B-Nb2O5 (C2/c), Ca substituting for Nb, 1 in 8 / r2SCAN+D3(BJ)-ATM / net spin moment of the cell: 3 μB / largest spin moment on one atom: 1.022 μB
Pb2SnSSe2(11-20) surface (P-3m1), film 8.5 angstroms in thickness / HISS / calculated band gap: 1.52 eV
barium aluminum niobate (Ba2AlNbO6) (P4/mmm), neutral Nb vacancy, 40-site supercell / MS2 / net spin moment of the cell: 5 μB / largest spin moment on one atom: 0.544 μB
niobium diselenide (NbSe2) (P63/mmc), Ge replacing Se (site 2 of 2), 1-in-32 replacement / TM (remark: doubtful: it includes the strain energy of another functional's geometry) / substitution energy: 2.44 eV
TiVO4(010) surface (Pmc21), film 8.7 angstroms in thickness / DFT-r2SCAN / net moment: 0.17 μB/atom
CuIn2Se3Cl (Cm) / DFT-PBEsol / calculated smallest direct gap: 0.260 eV
Pt4CoCuAl6 (I4/mmm) / DFT-r2SCAN / reflectance at 589 nm: 49.83 % / refractive index at 589 nm: 2.622 / extinction coefficient at 589 nm: 2.791 / refractive index at 193 nm: 2.012 / extinction coefficient at 193 nm: 1.738
lithium cadmium borate (LiCdBO3) (P-1), (001) facet, film 11.0 angstroms in thickness / DFT-r2SCAN / ionization energy: 6.18 eV
Ca4Pt3Ag (R-3m) / DFT-r2SCAN / volume: 21.7 Å³/atom
ScGeBiTe4 (R3m) / r2SCAN+rVV10 / lattice constant a: 4.240 Å / lattice constant c: 41.34 Å / density: 6.478 g/cm³ / mean distance to the nearest neighbour: 2.951 Å / mean spacing of the layers: 13.78 Å
chalcopyrite zinc tin phosphide, Pd replacing Sn, 1-in-8 replacement / r2SCAN+rVV10 (remark: doubtful) / substitution energy: 1.49 eV
Mg3Y3PdGa2 (P31m), Ca replacing Y, 1-in-9 replacement / r2SCAN+D3(BJ)-ATM / density of states within about 0.4 eV of the Fermi level: 0.688 states/eV per atom
Rb5H3Cl2(100) surface (C2/m), film 18.7 angstroms in thickness / DFT-r2SCAN / electron affinity: 0.32 eV
LaBi3(100) surface (I4/mmm), film 11.8 angstroms in thickness / DFT-r2SCAN / mean distance to the nearest neighbour: 3.307 Å / distance between the film's outermost nuclei: 10.10 Å / shortest distance between two atoms: 3.168 Å
B2 iron monosilicide / DFT-r2SCAN / Poisson's ratio (Hill average): 0.291 / longitudinal speed of sound in a polycrystal: 8.030 km/s / transverse speed of sound in a polycrystal: 4.362 km/s / elastic Debye temperature: 668.9 K; vs lab value: FeSi (phase not stated): Debye temperature 680 K (from elastic constants, calculated from measured elastic constants)
CoPt2Ni(100) surface (I4/mmm), film 3.8 angstroms in thickness / DFT-HSE06 (remark: doubtful: the cells may be in different spin or electronic states, so their differences needn't come from the stated change) / net moment: 1.12 μB/atom
Y5Cd (P4/mmm) / DFT-PBEsol / calculated band gap: 0.00 eV
Rb2LiCoCl6 (P-3m1), (11-20) surface, 10.3 Å film / DFT-r2SCAN / electron affinity: 5.11 eV
CoNi2Au3Sn6(100) surface (C2/m), film 19.0 angstroms in thickness / MACE-MPA-0 (machine-learned potential) / surface energy: 0.93 J/m2
WPt2 (Immm), Na substituting for W, 1 in 9 / DFT-r2SCAN / density of states within about 0.4 eV of the Fermi level: 0.506 states/eV per atom
Ba2TiPbO6 (Fm-3m), F replacing O, 1-in-18 replacement / DFT-r2SCAN / calculated widest gap near the Fermi level: 1.109 eV / calculated gap between filled and empty levels: 0.000 eV
Sr2Zr3O8(110) surface (C2/m), film 16.9 angstroms in thickness / HISS / calculated band gap: 5.98 eV
Mg2Pt6B (P4/mmm), neutral Pt vacancy (14-fold site), 36-atom supercell, referenced to the pure elements / DFT-r2SCAN / defect formation energy: 0.47 eV
ZrReSe4 (P-1), neutral Se interstitial, 36-atom cell, from the pure elements / r2SCAN+D3(BJ) / defect formation energy: 1.60 eV
Ag2In2Sn(100) surface (P4/mbm), film 8.2 angstroms in thickness / DFT-r2SCAN / work function: 4.30 eV
hafnium lead carbide MAX phase / DFT-r2SCAN / lattice constant a: 3.372 Å / lattice constant c: 14.55 Å; vs lab value: a = 3.358 Å (powder)
Sr2LuBiO6 (C2/m), neutral Lu-on-Sr antisite, 30-atom cell, from the pure elements / DFT-r2SCAN / defect formation energy: -1.06 eV
ZrAuCu4 (F-43m) / HLE17 (remark: doubtful: the average over energy may be far from the value at the Fermi level itself, and can even change the other way) / density of states within about 0.4 eV of the Fermi level: 0.402 states/eV per atom
half-Heusler ZrPdGe(110) surface (F-43m), film 10.8 angstroms in thickness / LAK / ionization energy: 4.01 eV
Sc3Pd2In3 (P-62m), Pb replacing In, 1-in-9 replacement / DFT-PBEsol / substitution energy: 0.22 eV
RbCl2F(110) surface (P4/mmm), film 16.8 angstroms in thickness / WC / ionization energy: 5.83 eV
SrPtZn, (10-10) film, about 12 Å thick (on the ordered crystal's own axes) / DFT-r2SCAN / calculated band gap: 0.00 eV